First-principles data

Compound  Symmetry  System  Functional  Remark  Result  experimental value
CdO4Sn2Zn  P4/mmm  -  PBE+D3(BJ)  -  mean atomic volume 14.1 Å³ per atom  -
Ca2H6Zn  I4/mmm  -  PET-OMAD-S (machine-learned potential)  -  lowest zone-center optical phonon frequency (negative if imaginary) 99.38 cm⁻¹  -
Ni3Al4  C2/m  -0.8% uniaxial strain along [100]  EAM (force field)  -  mean atomic volume 13.9 Å³ per atom  -
PtPdNi2Si4  Pm  -  DFT (PBE)  doubtful: it includes the strain energy of another functional's geometry  formation energy from the elements -0.53 eV atom⁻¹  -
ordered In0.5Ga0.5Se  R3m  -  PBE+D3(BJ)  -  K0 28 GPa  -
AsC2ClV4  P-6m2  -  r2SCAN meta-GGA  -  electronic DOS in a window of about ±0.2 eV centered on the Fermi energy 0.857 states/eV per atom  -
Ga3AlAs4  P3m1  -  DFT (PBEsol)  -  cell length a 4.011 Å; lattice constant c 13.20 Å; density 4.836 g/cm3; mean NN distance 2.460 Å; minimum distance from Al to its nearest neighbors 2.456 Å; maximum first-shell Al–neighbour separation r_max 2.470 Å  -
Ba2O6SnTi  Pmm2  +2% biaxial strain in the (001) plane  rigid-ion Morse (force field)  doubtful  strain-induced change in total energy 8.260 meV/atom; mean in-plane stress (negative in compression) 4.752 GPa  -
Ag3BrCl5Li3  P3m1  -  SevenNet-l3i5 (machine-learned potential)  -  formation energy from the elements -1.12 eV atom⁻¹  -
O6Pb2SnZr  Amm2  -  HSE06@PBE  -  theoretical VBM–CBM gap 3.40 eV  -
Co3Mn  Pmmm  -  LAK  -  electronic DOS in a window of about ±0.2 eV centered on the Fermi energy 0.647 states/eV per atom; mean carrier speed at the Fermi energy 3.549 10⁵ m/s; spin polarization near the Fermi level -60.21 %; maximum spin magnetic moment on a single atom 3.307 Bohr magnetons  Co0.75Mn0.25 (alloy, Fm-3m): ordered moment = 0.6 μB (for Co, average moment)
molybdenum(IV) sulfide (MoS2)  -  nanosheet  RPBE  -  electron affinity χ 4.28 eV  -
sodium lanthanum titanate (NaLaTi2O6)  P4/mmm  -  MACE-MPA-0 (machine-learned potential)  -  isotropic shear modulus μ (Hill approximation) 95.52 GPa; Young's modulus (Voigt–Reuss–Hill average) 245.3 GPa; elastic tensor component C11 330.7 GPa; elastic tensor component C12 100.6 GPa; elastic tensor component C13 130.3 GPa; elastic tensor component C33 319.3 GPa  -
TaGe2  I4/mmm  -  DFT (PBE)  -  density 10.97 g/cm3; mean NN distance 2.781 Å; cell length a 3.399 Å; lattice constant c 8.547 Å; ⟨d⟩ from the Ta site to its 10 NNs 2.800 Å  TaGe2 (CrSi2 type, P6222): density = 11.392 g/cm³ (X-ray density)
Cd2SeTe  P-4m2  +3% biaxial strain in the (001) plane  Stillinger-Weber (force field)  -  lowest zone-center optical phonon frequency (negative if imaginary) 87.37 cm⁻¹  -
O6WYbZr  P4mm  -  DFT (PBEsol)  -  mean atomic volume 13.5 Å³ per atom  -
SnPt2Se6  P-3m1  -2.4% uniaxial strain along [1-100]  PBE+D3(BJ)  -  theoretical VBM–CBM gap 0.00 eV  -
ordered Hf0.8Zr0.2C  R-3m  +2% biaxial strain in the (0001) plane  PET-OMat-S (machine-learned potential)  -  strain-induced change in total energy 14.82 meV/atom; mean in-plane stress (negative in compression) 9.249 GPa  -
cubic perovskite strontium titanium oxide  -  +2% uniaxial strain along [110], other dimensions held  rigid-ion Morse (force field)  -  lowest zone-center optical phonon frequency (negative if imaginary) 154.0 cm⁻¹  -
vacancy-ordered double perovskite cesium hexachloroplumbate(IV)  -  -  DFT-LDA  -  Hill-averaged Poisson ratio 0.286; polycrystalline longitudinal sound velocity 2.713 km/s; polycrystalline shear wave velocity 1.486 km/s; Debye temperature (elastic) 161.6 K  -
LuPO4  P6222  on the lattice of CePO4  TPSS  -  electron band mass 0.49 mₑ  -
GePt2SiTi2  R3m  +1.6% biaxial strain in the (0001) plane  DFT (PBE)  -  out-of-plane strain normal to (0001) -1.158 %  -
TaMoS2Se2  P-6m2  -3% biaxial strain in the (0001) plane, other dimensions held  RPBE  -  electronic DOS in a window of about ±0.2 eV centered on the Fermi energy 0.573 states/eV per atom  -
S4Se2Sn3  -  nanosheet, +1.5% uniaxial strain in its plane, at right angles to a shortest lattice vector, other dimensions held  PBE+D3(BJ)  -  E_vac − E_VBM 6.13 eV  -
GeSi2  C2/c  -  HSE06 hybrid DFT  -  theoretical VBM–CBM gap 1.01 eV  -
C2SiTa  R3m  -  DFT (PBE)  -  formation energy from the elements 0.08 eV atom⁻¹  -
NbO6ScSr2  Amm2  -1.5% biaxial strain in the (010) plane  HSEsol  -  theoretical smallest valence-to-conduction band gap at the same k-point 2.691 eV  -
NaCO2  P21/c  +0.5% uniaxial strain along [010]  PET-OMAD-S (machine-learned potential)  -  strain-induced change in total energy 0.065 meV/atom; σ_uniaxial (tensile > 0) 0.380 GPa  -
BN2Sc  Amm2  -  rev-vdW-DF2  -  density 3.413 g/cm3; mean NN distance 1.641 Å; cell length a 4.680 Å; length of lattice vector b 2.856 Å; lattice constant c 18.30 Å; ⟨d⟩ from the Sc site to its 3 NNs 2.065 Å  -
rock-salt ScSb  Fm-3m  -  SevenNet-0 (machine-learned potential)  -  mean atomic volume 25.8 Å³ per atom  volume = 24.87 Å³/atom (diffraction)
AgInO  F-43m  on the lattice of NaAgO  SevenNet-0 (machine-learned potential)  -  lowest zone-center optical phonon frequency (negative if imaginary) 153.7 cm⁻¹  -
AlAs3Ga2  P-4m2  P-4m2 order with 22% unlike pairs  DFT (PBEsol)  -  density 4.705 g/cm3; mean NN distance 2.462 Å; cell length a 4.025 Å; lattice constant c 17.04 Å  -